Calculated properties

| Compound | Symmetry | Case | Theory | Remark | Result | experimental value |
|---|---|---|---|---|---|---|
| rock salt nickel oxide | - | +1.6% biaxial strain in the (110) plane | PBEsol | not the ground state | net magnetic moment μ 0.8 Bohr magnetons per atom | - |
| Li5Sb | R32 | +0.8% biaxial strain in the (0001) plane | PBE | - | a 5.157 Å; lattice parameter c 14.57 Å; crystallographic density D_x 2.323 g/cm³; average nearest-neighbour interatomic distance 2.888 Å; minimum first-shell coordination distance d_min of Li 2.875 Å; longest Li bond length in the first coordination shell 3.146 Å | - |
| IrCuAl2 | No. 156 | - | SevenNet-0 (machine-learned potential) | - | cell volume per atom 14 Å³ per atom | - |
| cadmium bromide (CdBr2) | - | ultrathin sheet | HSE06 | - | EA 3.7 eV | - |
| CaZnCl4 | No. 10 | - | PBE+D3(BJ) | - | average electron effective mass 0.46 m₀ | - |
| NaCuCl2 | No. 156 | - | PBEsol0 | - | calculated E_gap 3.4 eV | - |
| zinc blende aluminum phosphide | - | - | PBE | without LO-TO splitting | ω_max(Γ) 428 cm⁻¹ | zone-centre TO phonon 54.5 meV (zincblende) |
| zirconium molybdate (ZrMo2O8) | No. 15 | +3% biaxial strain in the (010) plane, other dimensions held | PBE | - | average electron effective mass 1.72 m₀ | - |
| NbSSe | - | ultrathin sheet | LDA | doubtful: it includes the strain energy of another functional's geometry | heat of formation -1.0 eV atom⁻¹ | - |
| WSTe | No. 160 | +2.25% shear strain between [0001] and [1-100] | PBE+D3(BJ) | - | average nearest-neighbour interatomic distance 2.520 Å; minimum first-shell coordination distance d_min of Te 2.718 Å; longest Te bond length in the first coordination shell 2.723 Å | - |
| Ga2AlPSb2 | No. 156 | - | PET-MAD-S 1.6 (machine-learned potential) | - | shear modulus (VRH average) 32.39 GPa; Hill Young's modulus E_H 81.40 GPa; elastic modulus C11 100.1 GPa; elastic modulus C12 32.83 GPa; elastic modulus C13 28.91 GPa; elastic modulus C33 121.0 GPa | - |
| Ir2CoAl3 | No. 12 | - | r²SCAN | doubtful | density of states N(E) averaged over approximately E_F ± 0.4 eV 0.266 states/eV per atom; spin polarisation near the Fermi level 46.70 % | - |
| AlWCo6 | P-6m2 | - | PET-OMat-S (machine-learned potential) | - | cell volume per atom 11 Å³ per atom | - |
| YLiOSe | P3m1 | - | PBE | without LO-TO splitting | ω_max(Γ) 476 cm⁻¹ | - |
| tetragonal barium titanate | - | - | revPBE | - | cell volume per atom 14 Å³ per atom | volume 12.85 Å³/atom (diffraction) |
| NbWS2Se2 | Cm | - | r²SCAN+rVV10 | - | density of states N(E) averaged over approximately E_F ± 0.2 eV 0.458 states/eV per atom | - |
| SnGe4SeTe4 | R3m | +2.4% biaxial strain in the (0001) plane | rVV10 | - | cell volume per atom 30 Å³ per atom | - |
| GdTaO4 | P2/c | - | PBE+U | - | largest single-site spin moment (m_max) 6.839 μ_B | - |
| Si3C2Ge | No. 156 | - | LDA | - | heat of formation 0.2 eV atom⁻¹ | - |
| Sr2Ta2Ir4Ga | No. 12 | on the lattice of Sr2Zr2Ir4Ga | PBE | - | average nearest-neighbour interatomic distance 2.713 Å; mean distance d_avg of the 5 nearest atoms from the Ta site 2.660 Å | - |
| TaN | P63/mmc | - | RPBE | - | cell volume per atom 11 Å³ per atom | volume 9.89 Å³/atom (diffraction) |
| Lu12Fe2Pb3 | No. 139 | - | PBE | - | calculated band gap on the k-point mesh, which may exceed the true gap (0 if below 0.1 eV) 0.00 eV | - |
| Sn2GeTe3S2Se | No. 156 | - | PBE+D3(BJ) | - | cell volume per atom 25 Å³ per atom | - |
| HfTaC2 | P4/mmm | - | PBE | without LO-TO splitting | ω_max(Γ) 630 cm⁻¹ | - |